With HISS, we obtain for Ta substituting for Ge (site 2 of 2) in hexagonal FeGe (P6/mmm) (1 in 18) a DOS within ~0.4 eV of EF of 0.274 states/eV per atom, a DOS spin polarization near EF of -0.75 %, a M_tot per cell of 45.17 Bohr magnetons and a largest local spin magnetic moment μ_spin of 2.768 Bohr magnetons.
With vdW-DF-C09, we obtain for Sn on the Al site (10-fold site) in Al4 Fe3 (C2/m) (doped with 8.33% tin) a DOS within ~0.4 eV of EF of 0.657 states/eV per atom, a DOS spin polarization near EF of -37.24 %, a M_tot per cell of 14.17 Bohr magnetons and a largest local spin magnetic moment μ_spin of 1.907 Bohr magnetons.
With DFT (LDA), we obtain for 2H-niobium(IV) telluride a DOS within ~0.4 eV of EF of 0.786 states/eV per atom.
With hybrid DFT (HSE06), we obtain for Hf on the W site (15-fold site) in pentatungsten trisilicide (C2/c) (1/20 substitution) a DOS within ~0.4 eV of EF of 0.377 states/eV per atom.
Calculations on a neutral vacancy on the Mg sublattice in Ga6 Mg1 Zn1 (P4/mmm) (32-atom host supercell) with HSEsol yield a DOS within ~0.4 eV of EF of 0.331 states/eV per atom.
Calculations on Lu on the Mo site in molybdenum diphosphide (Cmc21) (1/12 substitution) with mBEEF yield a DOS within ~0.4 eV of EF of 0.226 states/eV per atom.
With rVV10, we obtain for Br on the S site (site 1 of 8) in Hf2 Nb1 S8 Zr1 (P3m1) (1/32 substitution) a DOS within ~0.4 eV of EF of 0.322 states/eV per atom.
Calculations on Ge on the Ga site (site 1 of 3) in Au1 Ga4 Pt3 Sr2 (C222) (1/12 substitution) with r2SCAN+SOC yield a DOS within ~0.4 eV of EF of 0.456 states/eV per atom.
Calculations on a neutral Pt vacancy (site 3 of 4) in Zr2NbPt9 (P4/mmm) (24-atom cell) with r2SCAN+rVV10 (remark: doubtful: the average over energy may be far from the value at the Fermi level itself, and can even change the other way) yield a DOS within ~0.4 eV of EF of 0.538 states/eV per atom.
With r2SCAN+SOC, we obtain for Rh on the Ti site in C54 titanium disilicide (doped with 6.25% rhodium) a DOS within ~0.4 eV of EF of 0.318 states/eV per atom.
With hybrid DFT (HSE06), we obtain for S on the C site in C4 Nb1 Ta4 (I4/m) (1/16 substitution) a DOS within ~0.4 eV of EF of 0.281 states/eV per atom.
Calculations on Sr6Y3CdAg5 (Pmc21) (middle pair) with hybrid DFT (HSE06) yield a DOS within ~0.4 eV of EF of 0.718 states/eV per atom.
With DFT (r2SCAN), we obtain for a neutral vacancy on the In sublattice in Ca1 Ge1 In1 (P63/mmc) (36-atom host supercell) a DOS within ~0.4 eV of EF of 0.197 states/eV per atom.
Calculations on Sb on the Mo site (site 2 of 3) in Mo3 Se2 Te6 Ti1 (P3m1) (doped with 11.1% antimony) with rev-vdW-DF2 yield a DOS within ~0.4 eV of EF of 0.470 states/eV per atom.
Calculations on N substituting for O in AuBiOS (Cmme) (25% N) with DFT (PBEsol) yield a DOS within ~0.4 eV of EF of 0.248 states/eV per atom.
Calculations on Ba2 Ga1 Si3 (Fmmm) with DFT (LDA) yield a DOS within ~0.4 eV of EF of 0.496 states/eV per atom.
Calculations on Ni substituting for Co in PtCoO2 (R-3m) (25% Ni) with PBEsol+SOC (remark: doubtful) yield a DOS within ~0.4 eV of EF of 0.377 states/eV per atom.
Calculations on Hg on the In site in Ge2 In1 La2 (P4/mbm) (1/6 substitution) with r2SCAN+SOC yield a DOS within ~0.4 eV of EF of 0.433 states/eV per atom.
With OFR2, we obtain for Mn3Sn (P63/mmc) a DOS within ~0.4 eV of EF of 0.884 states/eV per atom, a DOS spin polarization near EF of 11.02 % and a largest local spin magnetic moment μ_spin of 1.778 Bohr magnetons. When it is measured, the ordered moment is 3 μB (for Mn, by neutron diffraction).
Calculations on cubic Laves phase NbCo2 with TM yield a DOS within ~0.4 eV of EF of 1.502 states/eV per atom.
Calculations on Co2 Ge1 Mg2 (C2/m) with DFT (PBEsol) yield a DOS within ~0.4 eV of EF of 0.646 states/eV per atom and a largest local spin magnetic moment μ_spin of 0.000 Bohr magnetons.
Calculations on C4 N1 O3 Ti8 (R-3m) with hybrid DFT (HSE06) yield a DOS within ~0.4 eV of EF of 0.295 states/eV per atom, a Hill shear modulus of 169.7 GPa, a polycrystalline Young's modulus (Hill) of 417.8 GPa, a C11 of 489.0 GPa, a C12 of 152.7 GPa and a C13 of 141.7 GPa.
Calculations on Cd on the Al site in Al1 C3 Nb4 (P63/mmc) (doped with 16.7% cadmium) with TM yield a DOS within ~0.4 eV of EF of 0.273 states/eV per atom.
With DFT (PBEsol), we obtain for a neutral Ni-on-Ga antisite defect in Cu2 Ga1 Ni1 Sc4 (R-3m) (32-atom host supercell) a DOS within ~0.4 eV of EF of 0.720 states/eV per atom.
With BEEF-vdW, we obtain for B36 Ga1 Sc17 (R-3m) a DOS within ~0.4 eV of EF of 0.284 states/eV per atom.
With DFT (LDA), we obtain for Ba4SrB3N6 (Im-3m) a DOS within ~0.4 eV of EF of 0.449 states/eV per atom.
Calculations on C2 Se1 Sn1 Ti4 (P-6m2) with WC yield a DOS within ~0.4 eV of EF of 0.437 states/eV per atom.
Calculations on Ge on the Ga site (9-fold site) in Ga12 Pt1 Y4 (Im-3m) (1/24 substitution) with BEEF-vdW (remark: doubtful) yield a DOS within ~0.4 eV of EF of 0.302 states/eV per atom.
With DFT (r2SCAN), we obtain for a neutral vacancy on the Se sublattice (next to 3 In and 1 Sb) in Ag1 In4 Sb1 Se8 (R3m) (28-atom host supercell) a DOS within ~0.4 eV of EF of 0.047 states/eV per atom.
With r2SCAN+rVV10, we obtain for Ni on the Pt site (site 2 of 4) in Pt9 Sn1 Zr2 (P4/mmm) (1/18 substitution) a DOS within ~0.4 eV of EF of 0.237 states/eV per atom.
With hybrid DFT (HSE06), we obtain for a neutral Ti vacancy (next to 3 Ti, 12 Zn and 1 Zr) in ZrTi3Zn8 (P3m1) (36-atom cell) a DOS within ~0.4 eV of EF of 0.368 states/eV per atom, a DOS spin polarization near EF of -5.62 %, a M_tot per cell of 15.13 Bohr magnetons and a largest local spin magnetic moment μ_spin of 1.477 Bohr magnetons.
With HISS, we obtain for As1 La2 Te1 (R3m) a DOS within ~0.4 eV of EF of 0.447 states/eV per atom.